HfZrSnSe6 [P3m1, #156], +2% (0001) biaxial strain by PBE+D3(BJ) -> energy relative to the unstrained structure 7.800 meV per atom, average of the two in-plane principal stresses (tension taken as positive) 2.467 GPa
WMoSe4 [P-6m2, #187] by PBE -> calculated band-gap energy 0.79 eV; vs measured: Mo0.5W0.5Se2 (monolayer, P63/mmc): optical gap 1.57 eV (monolayer, 300 K, photoluminescence)
CaSbCl [Fmmm, #69] by PBE -> enthalpy of formation -1.28 eV atom⁻¹
Y2InGaS6 [P-6m2] by mBJ (remark: doubtful) -> orientationally averaged effective hole mass (harmonic average) 0.890 m0
HgO [Imm2, #44] by PBE+D3(BJ) (remark: doubtful) -> mean atomic volume 17.5 Å^3/atom; vs measured: volume 16.13 Å³/atom (diffraction)
ScInN2 [Pmmm, #47] by r2SCAN (remark: doubtful) -> orientationally averaged effective hole mass (harmonic average) 0.555 m0
Ti2Si3C5 [P3m1, #156], +1% uniaxial deformation along [0001] by r2SCAN -> average high-frequency dielectric constant 10.39, static refractive index n(0) averaged over directions 3.224
Hf2MoRu3Si3 [Amm2] by rev-vdW-DF2 -> enthalpy of formation -0.72 eV atom⁻¹
AgCd2AlS4 [Pmn21, #31], +1% (001) biaxial strain by PBEsol -> mean atomic volume 23.0 Å^3/atom
NaCaLaCl6 [P312, #149] by AM05 -> orientationally averaged effective hole mass (harmonic average) 1.496 m0, arithmetic mean of the Voigt and Reuss shear moduli 10.61 GPa, polycrystalline Young's modulus (Hill) 28.35 GPa, second-order elastic constant C11 41.70 GPa, second-order elastic constant C12 23.48 GPa
PdNiGe2 [P4mm, #99] by PBEsol -> enthalpy of formation -0.32 eV atom⁻¹
TiVGe4 [F222, #22], +1.6% uniaxial deformation along [100] by PBE -> a-axis length 5.064 Å, b-axis lattice constant 8.547 Å, lattice constant c 8.683 Å, density ρ 6.882 g/cm³, average nearest-neighbor distance 2.605 Å, minimum first-shell distance around Ti 2.603 Å
Au2PbP2 [Cmcm, #63] by r2SCAN -> near-Fermi-level density of states (DOS, window half-width ≈ 0.2 eV) 0.328 states/eV per atom
PtPd2CoSi4 [Pm, #6] by LDA -> near-Fermi-level density of states (DOS, window half-width ≈ 0.2 eV) 0.236 states/eV per atom
LaGa2 [P6/mmm, #191] by PBEsol -> density ρ 6.675 g/cm³, average nearest-neighbor distance 2.744 Å, a-axis length 4.273 Å, lattice constant c 4.379 Å, mean distance between the gallium site and the 3 closest atoms 2.467 Å; vs measured: a = 4.32, c = 4.4 Å (AlB2 type)
Cd6HgSeTe6 [Cm, #8] by WC (remark: doubtful: it includes the strain energy of another functional's geometry) -> enthalpy of formation -0.36 eV atom⁻¹
wurtzite CuI [P63mc, #186] by PBE -> density ρ 5.627 g/cm³, average nearest-neighbor distance 2.631 Å, a-axis length 4.289 Å, lattice constant c 7.057 Å, mean distance between the iodine site and the 4 closest atoms 2.633 Å; vs measured: a = 4.31 Å (β (wurtzite), high-temperature phase, stable 402-440 C, high-temperature X-ray diffraction); CuI (cubic, F-43m): density 5.67 g/cm³ (298 K)
AsSbSeTe2, 2D sheet by PW91 -> calculated E_g^dir 0.690 eV
Ti3VSi4 [Pm, #6], at p = 15 GPa by PBEsol -> near-Fermi-level density of states (DOS, window half-width ≈ 0.2 eV) 0.488 states/eV per atom
Na2H2OTe [Pm, #6] by LDA -> m_e* 0.41 m0
rutile IrO2, uniaxially strained by -4.5% along [001], zero transverse strain by PBE -> calculated band-gap energy 0.00 eV; vs measured: unstrained IrO2 (rutile, P42/mnm): band gap 0 eV (metallic, no gap)
Ta2Nb4S15 [Cm, #8] by r2SCAN -> mean first-shell distance at the S site 2.487 Å
ReSTe [R3m, #160] by rVV10 -> second-order elastic constant C13 30.69 GPa, second-order elastic constant C33 54.70 GPa, second-order elastic constant C44 6.03 GPa, Poisson's ratio from the Hill-averaged bulk and shear moduli 0.339
Ag10Cu2Sn3Sb [Pm, #6], +1.6% uniaxial deformation along [010] by LAK -> near-Fermi-level density of states (DOS, window half-width ≈ 0.4 eV) 0.248 states/eV per atom
Sc2Nb2Al3 [P6/mmm, #191] by PBE (remark: doubtful: it includes the strain energy of another functional's geometry) -> enthalpy of formation -0.39 eV atom⁻¹
VMoCo2Si2 [Pmn21, #31], +0.75% (001) biaxial strain by PET-MAD-S 1.6 (machine-learned potential) -> mean atomic volume 12.2 Å^3/atom
ZrCl4 [P2/c, #13], -3.6% (001) biaxial strain by LDA -> calculated band-gap energy 3.39 eV
InGaMgO4 [R3m] by PBEsol -> calculated E_g^dir 2.218 eV
RuCoPtNi [Pmmm] by rSCAN -> net magnetic moment μ 1.26 Bohr magnetons per atom
V3GeO8 [C2, #5] by PBE+U -> net magnetic moment μ 0.25 Bohr magnetons per atom
hcp Fe [P63/mmc, #194], -1.5% uniaxial deformation along [11-20] by PET-OMAD-S (machine-learned potential) (remark: without LO-TO splitting) -> ω_max(Γ) 293 1/cm
CdAlS2Cl [P2/m, #10] by r²SCAN+D3(BJ) -> mean atomic volume 22.4 Å^3/atom